| formula | space group | system | functional | remark | result | expt. |
|---|---|---|---|---|---|---|
| NiCoGa2 | P4/mmm | - | r²SCAN | - | volume 11.7 A^3/atom | - |
| MgPtNiZn | I-4m2, no. 119 | - | GGA-PBEsol | - | frequency of the lowest Γ-point optical mode (negative values denote imaginary frequencies) 139.8 cm^-1; ab-plane electron-phonon resistivity at 300 K 6.290 μΩ-cm; phonon resistivity ρph parallel to c at T = 300 K 3.181 μΩ-cm; λ 0.160; electronic MFP λe (T = 300 K) 23.88 nm | - |
| MgCu2SnSe4 | P-42m, no. 111 | - | MS-PBEl | - | computed band gap Eg 0.00 eV | - |
| LiRh2Mg | Fm-3m, no. 225 | - | HSE | - | frequency of the lowest Γ-point optical mode (negative values denote imaginary frequencies) 138.9 cm^-1 | - |
| RuB | P63/mmc | - | GGA-PBEsol | - | volume 10.0 A^3/atom | - |
| CdAlSbSe | R3m | -3.6% biaxial strain in the (0001) plane | LDA | - | volume 26.3 A^3/atom | - |
| LaTaO4 | I4_1/amd, no. 141 | - | r2SCAN0 | - | computed band gap Eg 7.10 eV | - |
| SrNb2O6 | P-31m, no. 162 | - | GGA-PBEsol | - | electron effective mass m* 1.49 mₑ | - |
| CsZnSbBr4Cl2 | C2 | - | r²SCAN | - | ⟨ε∞⟩ 3.301; mean long-wavelength refractive index 1.817 | - |
| Ti4ZrCu | P4/mmm, no. 123 | - | r2SCAN+SOC | - | average DOS within approximately ±0.2 eV of the Fermi level 0.941 states/eV per atom | - |
| MoPt2Au2 | P-3m1, no. 164 | uniaxially strained by -1% along [1-100] | r²SCAN | - | frequency of the lowest Γ-point optical mode (negative values denote imaginary frequencies) 25.17 cm^-1 | - |
| Al4NP2As | Amm2, no. 38 | - | GFN1-xTB (tight binding) | - | arithmetic mean of the Voigt and Reuss shear moduli 31.40 GPa; aggregate Young's modulus Y (VRH) 82.02 GPa; ν_VRH 0.306; empirical Vickers hardness estimate 4.741 GPa; polycrystalline longitudinal elastic wave velocity vl 6.334 km/s; S-wave velocity of the polycrystalline material 3.348 km/s | - |
| gamma-Ge3N4 | Fd-3m | +2% uniaxial strain along [001] | HSE | without LO-TO splitting | highest-frequency Γ mode without LO–TO splitting 866 cm^-1 | unstrained Ge3N4 (Fd-3m): highest zone-centre phonon 854 cm⁻¹ (polycrystal, Raman) |
| ZnIn2SnN4 | I-4 | +4.5% shear strain between [100] and [001] | r²SCAN | - | mean nearest-neighbour (NN) spacing 2.081 angstrom; minimum distance from Zn to its nearest neighbors 2.042 angstrom; distance from Zn to its farthest first-shell neighbor 2.076 angstrom | - |
| Cs2SiS3 | C2/m, no. 12 | uniaxially strained by -1.5% along [010] | GGA-PBEsol | without LO-TO splitting | highest-frequency Γ mode without LO–TO splitting 574 cm^-1 | - |
| PtAg3 | Pm-3m, no. 221 | - | rSCAN | - | ΔHf -0.02 eV atom⁻¹ | - |